DFT results

Nb3Mo3SnGe (R3) by PET-MAD-S 1.6 (machine-learned potential) => volume 16.7 Å³ per atom
FrRb2TaO4 (I-42m, no. 121), in the unit cell of FrK2TaO4 by HSE06+BSE => binding energy of the lowest direct exciton 0.819 eV, refractive index at 589 nm with excitons 1.780
B19 TiNi by TPSS (remark: doubtful: it relaxed to a cell whose proportions differ from the given one's by over 8%) => volume 13.1 Å³ per atom [expt.: TiNi (P21/m): volume = 13.73 Å³/atom (diffraction)]
InAl3TeSe3 (Cm, no. 8) by DD-r2SCANH => calculated band gap 2.12 eV
RbKAuAs (P21/m) by BEEF-vdW => volume 33.7 Å³ per atom
ZrTi3Si4 (Cm, no. 8), +1% axial strain in the [100] direction by HSE06 => density of states within about 0.2 eV of the Fermi level 0.241 states/eV per atom, energy relative to the unstrained cell 0.836 meV/atom, uniaxial stress, positive in tension 1.821 GPa
CsBiS2 (R-3m, no. 166) by r2SCAN => density 5.478 g/cm³, mean distance to the nearest neighbour 3.022 Å, lattice constant a 4.187 Å, lattice constant c 24.32 Å, mean distance from the Bi site to its 6 nearest neighbours 2.867 Å
Mg2Co3Ga (R-3m, no. 166), ε_biax = +2% in the (0001) plane, all other strains zero by SevenNet-l3i5 (machine-learned potential) (remark: without LO-TO splitting) => highest zone-center phonon frequency 301 cm⁻¹